Simulation summary

Calculations on Sr2NiCuSb2 (#187) (+1.2% biaxial strain in the (0001) plane) with HISS+SOC yield a mean density of states in a window of roughly ±0.2 eV centred on EF of 0.218 states/eV per atom, a strain-induced change in total energy of 3.530 meV atom⁻¹ and an avg. in-plane stress (+ = tension) of 1.795 GPa.
Calculations on TaNb3Ga2B2 (Cm) with PBEsol yield a cell volume per atom of 14.8 Å³ per atom.
Calculations on strontium metatantalate (#12) (+1.2% shear strain between [100] and [010]) with Hartree-Fock yield a computed energy band gap of 14.53 eV. As measured, unstrained SrTa2O6 (phase not stated) has a band gap of 4.4 eV (powder).
With PBEsol, we obtain for Ca4Ir2PdPtZn2 (#8) a cell volume per atom of 20.1 Å³ per atom.
With r2SCAN, we obtain for Cs2MgI2Cl2 (I4/mmm) (remark: doubtful) a hole conductivity effective mass (directional harmonic mean) of 1.116 m_0.
With HSE06, we obtain for Hg3S2Se (#15) (on the lattice of Pb3S2Se) a computed minimum direct energy gap of 0.902 eV.
Calculations on Ti4C2AsP (#187) (on the lattice of Ti4C2SbP) with r2SCAN yield an average distance from each atom to its closest neighbor of 2.307 Å and an As-site bond length averaged over the 12 nearest neighbours of 2.974 Å.
With r2SCAN, we obtain for Pb3SeTe2 (#71) (on the lattice of Ba3SeTe2) a lowest optical-branch frequency at the BZ center (negative for an imaginary mode) of -83.73 1/cm.
With MACE-MPA-0 (machine-learned potential), we obtain for CoAu3 (#123) (remark: not the ground state) a cell volume per atom of 16.4 Å³ per atom.
Calculations on BaSrAuSb (#216) with PET-MAD-S 1.6 (machine-learned potential) (remark: without LO-TO splitting) yield a maximum zone-center phonon frequency (no LO-TO splitting) of 108 1/cm.
Calculations on Sn2GeSi (#156) with PET-OMat-S (machine-learned potential) yield a bulk modulus K of 47 GPa.
With r2SCAN+SOC, we obtain for Zr2CuAs4 (#115) (-1.5% biaxial strain in the (001) plane) a cell volume per atom of 18.3 Å³ per atom.
With PBEsol, we obtain for tin(IV) fluoride (#109) (remark: doubtful) a ρ of 4.657 g/cc, an average distance from each atom to its closest neighbor of 1.968 Å, an a-axis length of 6.727 Å, a lattice constant c of 6.136 Å and a Sn-site bond length averaged over the 6 nearest neighbours of 2.012 Å. In experiments on SnF4 (tetragonal, I4/mmm), the density is 4.78 g/cm³.
Calculations on La2Pd2GaAs (#187) with vdW-DF3-opt2 yield a mean density of states in a window of roughly ±0.2 eV centred on EF of 0.783 states/eV per atom.
With PBEsol, we obtain for NaLuO2 (P63/mmc) (remark: without LO-TO splitting) a maximum zone-center phonon frequency (no LO-TO splitting) of 504 1/cm.
Calculations on Nb5In3 (#65) with vdW-DF3-opt1 yield a cell volume per atom of 18.8 Å³ per atom.
Calculations on PbBi2TiO6 (#146) (on the lattice of PbBi2ZrO6) with PBEsol (remark: without LO-TO splitting) yield a maximum zone-center phonon frequency (no LO-TO splitting) of 586 1/cm.
Calculations on ZnCd2Se3 (#156) (-2% uniaxial strain along [0001]) with r2SCAN yield a strain-induced change in total energy of 2.414 meV atom⁻¹ and a uniaxial stress σ (positive in tension) of -1.426 GPa.
With PBEsol, we obtain for Mg2Cd2Zn2Se3S3 (#1) an electron effective mass m* of 0.15 m_0.
Calculations on In2Ga3AlNP5 (#8) with PBEsol yield a Hill shear modulus of 44.42 GPa, an aggregate Young's modulus Y (VRH) of 113.4 GPa, a highest zone-center phonon frequency of the computed cell of 537.1 1/cm, a ΔH_mix relative to In5AlNP5 (Cm) and Ga5AlNP5 (Cm) of -11.10 meV atom⁻¹, a ν_VRH of 0.276 and a Vickers hardness (empirical model) of 6.707 GPa.
Calculations on TiTaPtAl5 (P4/mmm) with SevenNet-l3i5 (machine-learned potential) yield a cell volume per atom of 16.0 Å³ per atom.
Calculations on VWCN (Pmn21) with PET-OMAD-S (machine-learned potential) yield a formation energy per atom of -0.71 eV/atom.
Calculations on tungsten trioxide (#57) (-0.75% uniaxial strain along [100]) with HSE06 yield a largest O–ligand distance in the first coordination shell of 1.886 Å.
With r2SCAN+D3(BJ), we obtain for Ga3P2As (#156) (+1.5% biaxial strain in the (0001) plane) a computed energy band gap of 1.43 eV.
With LDA, we obtain for CsVN2 (Fd-3m) a cell volume per atom of 17.4 Å³ per atom.
With r2SCAN, we obtain for zinc sulfide (#59) a cell volume per atom of 21.3 Å³ per atom. In the lab, ZnS (10-layer polytype, P63mc) shows a volume of 19.76 Å³/atom (diffraction).
With HSE06, we obtain for La6MoO12 (#148) (at 6 GPa) a computed minimum direct energy gap of 3.713 eV.
With revPBE0, we obtain for In7As2Sb5 (#160) (-0.75% uniaxial strain along [11-20]) a computed energy band gap of 0.37 eV.
Calculations on Mo7Cu (P4/mmm) with mBEEF yield a mean density of states in a window of roughly ±0.2 eV centred on EF of 0.887 states/eV per atom.
Calculations on K2Cu2SSe (#38) with r2SCAN yield a ρ of 3.065 g/cc, an average distance from each atom to its closest neighbor of 2.534 Å, an a-axis length of 4.916 Å, a cell parameter along the b axis of 4.815 Å, a lattice constant c of 14.48 Å and a K-site bond length averaged over the 9 nearest neighbours of 3.435 Å.
With WC, we obtain for KLaSTe (#160) an electron effective mass m* of 0.62 m_0.
With r2SCAN-L, we obtain for A15 Mo3Pt (Pm-3n) a cell volume per atom of 15.7 Å³ per atom. As measured, it has a volume of 15.50 Å³/atom (diffraction).